DFT results

Calculations on Al4 Ni3 Pt1 (R3, No. 146) with PBE yield a lattice parameter a of 6.651 Å, a lattice constant c of 8.188 Å, a mass density of 7.609 g cm⁻³ and a mean nearest-neighbour distance of 2.448 Å.

Calculations on Ag1 B1 Si1 (P63/mmc, No. 194) (at p = 10 GPa) with PBEsol yield a lattice parameter a of 3.378 Å, a lattice constant c of 7.733 Å, a mass density of 6.378 g cm⁻³, a mean nearest-neighbour distance of 2.216 Å, a d_min(Si–first shell) of 1.950 Å and a maximum distance from Si to its first-shell neighbors of 1.950 Å.

Calculations on Co4 Nb1 Ta1 (R-3m, No. 166) (under biaxial strain of +1.5% in the (0001) plane) with PBEsol yield a lattice parameter a of 4.763 Å, a lattice constant c of 22.77 Å, a mass density of 11.35 g cm⁻³, a mean nearest-neighbour distance of 2.472 Å, a d_min(Nb–first shell) of 2.738 Å and a maximum distance from Nb to its first-shell neighbors of 2.902 Å.

Calculations on wurtzite MgTe (at p = 3 GPa) with PBE yield a lattice parameter a of 4.494 Å, a lattice constant c of 7.311 Å, a mass density of 3.945 g cm⁻³, a mean nearest-neighbour distance of 2.747 Å, a d_min(Te–first shell) of 2.747 Å and a maximum distance from Te to its first-shell neighbors of 2.753 Å. Experimentally, MgTe (P63mc) at ambient pressure has a = 4.54, c = 7.395 Å. Experimentally, MgTe (wurtzite, P63mc) at ambient pressure has a density of 3.86 g/cm³ (calculated density).

Calculations on As4 Fe1 (C2/c, No. 15) (under biaxial strain of +3% in the (100) plane) with PBEsol yield a lattice parameter a of 5.382 Å, a length of lattice vector b of 11.38 Å, a lattice constant c of 12.19 Å, a mass density of 6.330 g cm⁻³, a mean nearest-neighbour distance of 2.347 Å and a d_min(As–first shell) of 2.322 Å.

With PBE, we obtain for Ge1 Si1 (C2/m, No. 12) (under biaxial strain of +1.5% in the (100) plane) a lattice parameter a of 13.13 Å, a length of lattice vector b of 4.029 Å, a lattice constant c of 11.39 Å, a mass density of 3.697 g cm⁻³, a mean nearest-neighbour distance of 2.414 Å and a d_min(Si–first shell) of 2.377 Å.

With r2SCAN, we obtain for La1 Pt5 (P6/mmm, No. 191) a lattice parameter a of 5.422 Å, a lattice constant c of 4.407 Å, a mass density of 16.49 g cm⁻³, a mean nearest-neighbour distance of 2.774 Å, a d_min(Pt–first shell) of 2.703 Å and a maximum distance from Pt to its first-shell neighbors of 2.711 Å. Experiment gives it a = 5.39, c = 4.38 Å (quoted from Pearson's handbooks).

Calculations on Al1 Ga4 In1 Sb6 (Cm, No. 8) (under biaxial strain of +1.5% in the (001) plane) with r2SCAN yield a lattice parameter a of 14.79 Å, a length of lattice vector b of 4.468 Å, a lattice constant c of 12.29 Å, a mass density of 5.213 g cm⁻³, a mean nearest-neighbour distance of 2.684 Å and a d_min(Sb–first shell) of 2.658 Å.

With r2SCAN, we obtain for Bi2 Br1 Cd2 I1 S4 (Cm, No. 8) (under biaxial strain of +1.2% in the (001) plane) a lattice parameter a of 13.42 Å, a length of lattice vector b of 4.120 Å, a lattice constant c of 9.711 Å, a mass density of 6.058 g cm⁻³, a mean nearest-neighbour distance of 2.657 Å and a d_min(Cd–first shell) of 2.591 Å.

Calculations on Hf2 N4 Ti1 Zr1 (Cm, No. 8) with LDA yield a lattice parameter a of 10.35 Å, a length of lattice vector b of 3.127 Å, a lattice constant c of 5.421 Å, a mass density of 10.61 g cm⁻³, a mean nearest-neighbour distance of 2.182 Å and a ∠(a, c) of the conventional cell of 99.97 degrees.

With r2SCAN, we obtain for Al2 O6 Sn1 Sr1 (I-42m, No. 121) (at p = 2 GPa) a lattice parameter a of 5.255 Å, a lattice constant c of 7.395 Å, a mass density of 5.793 g cm⁻³, a mean nearest-neighbour distance of 1.975 Å, a d_min(O–first shell) of 1.849 Å and a maximum distance from O to its first-shell neighbors of 2.096 Å.

With PBEsol, we obtain for Ge1 O6 Si2 (C222, No. 21) (under biaxial strain of +1.6% in the (001) plane) a lattice parameter a of 5.214 Å, a length of lattice vector b of 9.175 Å, a lattice constant c of 5.543 Å, a mass density of 2.816 g cm⁻³, a mean nearest-neighbour distance of 1.631 Å and a d_min(Ge–first shell) of 1.734 Å.

Calculations on Co1 Fe2 Zn10 (Fmm2, No. 42) with PBE yield a lattice parameter a of 12.67 Å, a length of lattice vector b of 12.76 Å and a lattice constant c of 8.979 Å.

Calculations on Mo5 N6 W1 (P-3m1, No. 164) with PBE yield a lattice parameter a of 2.858 Å, a lattice constant c of 17.15 Å, a mass density of 10.24 g cm⁻³, a mean nearest-neighbour distance of 2.177 Å, a d_min(W–first shell) of 2.179 Å and a maximum distance from W to its first-shell neighbors of 2.179 Å.

With PBE, we obtain for Mg6 S7 Zn1 (R-3m, No. 166) (under biaxial strain of -1.5% in the (0001) plane) a lattice parameter a of 3.632 Å, a lattice constant c of 63.67 Å, a mass density of 2.984 g cm⁻³, a mean nearest-neighbour distance of 2.583 Å, a d_min(S–first shell) of 2.552 Å and a maximum distance from S to its first-shell neighbors of 2.602 Å.

Calculations on a nanosheet of Mo1 Se4 Ta1 with PBEsol yield a lattice parameter a of 3.349 Å, a length of lattice vector b of 5.811 Å, a mean nearest-neighbour distance of 2.541 Å and a distance between the outermost atomic planes of 3.336 Å.

Calculations on Lu2 O9 Sc3 Y1 (P3m1, No. 156) (under biaxial strain of +3% in the (0001) plane) with r2SCAN yield a lattice parameter a of 3.608 Å, a lattice constant c of 16.45 Å, a mass density of 6.428 g cm⁻³, a mean nearest-neighbour distance of 2.197 Å, a d_min(Y–first shell) of 2.191 Å and a maximum distance from Y to its first-shell neighbors of 2.191 Å.

With r2SCAN, we obtain for Cs1 Lu1 O6 Sn2 (Amm2, No. 38) (at p = 1.5 GPa) a lattice parameter a of 8.107 Å, a length of lattice vector b of 5.752 Å, a lattice constant c of 5.867 Å, a mass density of 7.785 g cm⁻³ and a mean nearest-neighbour distance of 2.143 Å.

Calculations on C1 Ge1 Si3 (R3m, No. 160) (under biaxial strain of +2.4% in the (0001) plane) with PBE yield a lattice parameter a of 3.694 Å, a lattice constant c of 44.78 Å, a mass density of 3.180 g cm⁻³, a mean nearest-neighbour distance of 2.153 Å, a d_min(Si–first shell) of 1.911 Å and a maximum distance from Si to its first-shell neighbors of 2.431 Å.

Calculations on N2 Nb1 Ta1 (P-6m2, No. 187) with PBEsol yield a lattice parameter a of 2.930 Å, a lattice constant c of 5.731 Å, a mass density of 11.76 g cm⁻³ and a mean nearest-neighbour distance of 2.215 Å.

Calculations on CsCl-type ScAl with PBE yield a lattice parameter a of 3.380 Å, a mass density of 3.095 g cm⁻³ and a mean nearest-neighbour distance of 2.927 Å. In the lab, ScAl (Pm-3m) shows a = 3.45 Å (CsCl type, 298 K).

Calculations on Ba1 C1 O3 (Pnma, No. 62) with LDA yield a lattice parameter a of 6.160 Å, a length of lattice vector b of 5.254 Å, a lattice constant c of 8.854 Å, a mass density of 4.574 g cm⁻³, a mean nearest-neighbour distance of 1.566 Å and a shortest Ba–X distance (X any atom) of 2.683 Å. In experiments on it, a = 5.31 Å (oP20, on the paper's own axes) and the density is 4.28 g/cm³ (witherite, approximate).

With r2SCAN, we obtain for Al1 Bi1 Ga1 In1 Sb4 (C2, No. 5) a lattice parameter a of 9.077 Å, a length of lattice vector b of 13.26 Å, a lattice constant c of 6.420 Å, a mass density of 5.513 g cm⁻³ and a mean nearest-neighbour distance of 2.757 Å.

Calculations on LiSr2InSb2 (Pmn21) with PBE yield a lattice parameter a of 4.689 Å, a length of lattice vector b of 7.847 Å, a lattice constant c of 10.11 Å, a mass density of 4.824 g cm⁻³, a mean nearest-neighbour distance of 3.073 Å and a d_min(Li–first shell) of 2.836 Å.

With rev-vdW-DF2, we obtain for Nb1 S7 Se1 W3 (P3m1, No. 156) a lattice parameter a of 3.223 Å, a lattice constant c of 24.78 Å, a mass density of 7.060 g cm⁻³ and a mean nearest-neighbour distance of 2.442 Å.

With PBE, we obtain for O3 Pb1 Zr1 (Amm2, No. 38) (under biaxial strain of +1.2% in the (001) plane) a lattice parameter a of 4.213 Å, a length of lattice vector b of 5.996 Å, a lattice constant c of 6.016 Å, a mass density of 7.571 g cm⁻³, a mean nearest-neighbour distance of 2.117 Å and a d_min(Zr–first shell) of 2.032 Å. When O3 Pb1 Zr1 (Amm2) is measured, a = 4.134, b = 5.89, c = 5.897 Å (diffraction, on the paper's own axes). When unstrained O3 Pb1 Zr1 (Pbam) is measured, the density is 8.3 g/cm³.

Calculations on Ge2Sb2Se2Te3 (Cm) (+4.5% biaxial strain in the (001) plane) with PBE yield a lattice parameter a of 14.03 Å, a length of lattice vector b of 6.334 Å, a lattice constant c of 9.408 Å, a mass density of 5.122 g cm⁻³, a mean nearest-neighbour distance of 2.702 Å and a d_min(Ge–first shell) of 2.563 Å.

With PBEsol, we obtain for Cl3 K1 Na2 (Immm, No. 71) (uniaxial [100] strain of +2%) a lattice parameter a of 4.154 Å, a length of lattice vector b of 5.886 Å, a lattice constant c of 12.22 Å, a mass density of 2.127 g cm⁻³, a mean nearest-neighbour distance of 2.827 Å and a d_min(K–first shell) of 2.943 Å.

Calculations on FeB-type TiSi (at p = 10 GPa) with PBE yield a lattice parameter a of 6.375 Å, a length of lattice vector b of 3.582 Å, a lattice constant c of 4.916 Å, a mass density of 4.494 g cm⁻³, a mean nearest-neighbour distance of 2.440 Å and a d_min(Si–first shell) of 2.364 Å. In the lab, TiSi (Pnma) shows a = 6.55, b = 3.64, c = 4.99 Å (published cell of synthetic TiSi, on the paper's own axes). In the lab, TiSi (orthorhombic, Pnma) at ambient pressure shows a density of 4.34 g/cm³ (printed as specific gravity).

With PBEsol, we obtain for TiNb2TaSi4 (Pmm2) (+2% uniaxial strain along [100]) a lattice parameter a of 3.418 Å, a length of lattice vector b of 7.682 Å, a lattice constant c of 4.655 Å, a mass density of 7.160 g cm⁻³, a mean nearest-neighbour distance of 2.588 Å and a d_min(Si–first shell) of 2.560 Å.

With PBE, we obtain for Co4 Ru1 Si10 (R-3m, No. 166) (uniaxial [0001] strain of -1.5%) a lattice parameter a of 3.804 Å, a lattice constant c of 47.43 Å, a mass density of 5.176 g cm⁻³, a mean nearest-neighbour distance of 2.303 Å, a d_min(Ru–first shell) of 2.441 Å and a maximum distance from Ru to its first-shell neighbors of 2.524 Å.

Calculations on a nanosheet of Ge3 O9 Sb2 with r2SCAN yield a lattice parameter a of 7.244 Å, a length of lattice vector b of 7.247 Å, a mean nearest-neighbour distance of 1.775 Å, a distance between the outermost atomic planes of 4.809 Å, a d_min(O–first shell) of 1.745 Å and a maximum distance from O to its first-shell neighbors of 1.946 Å.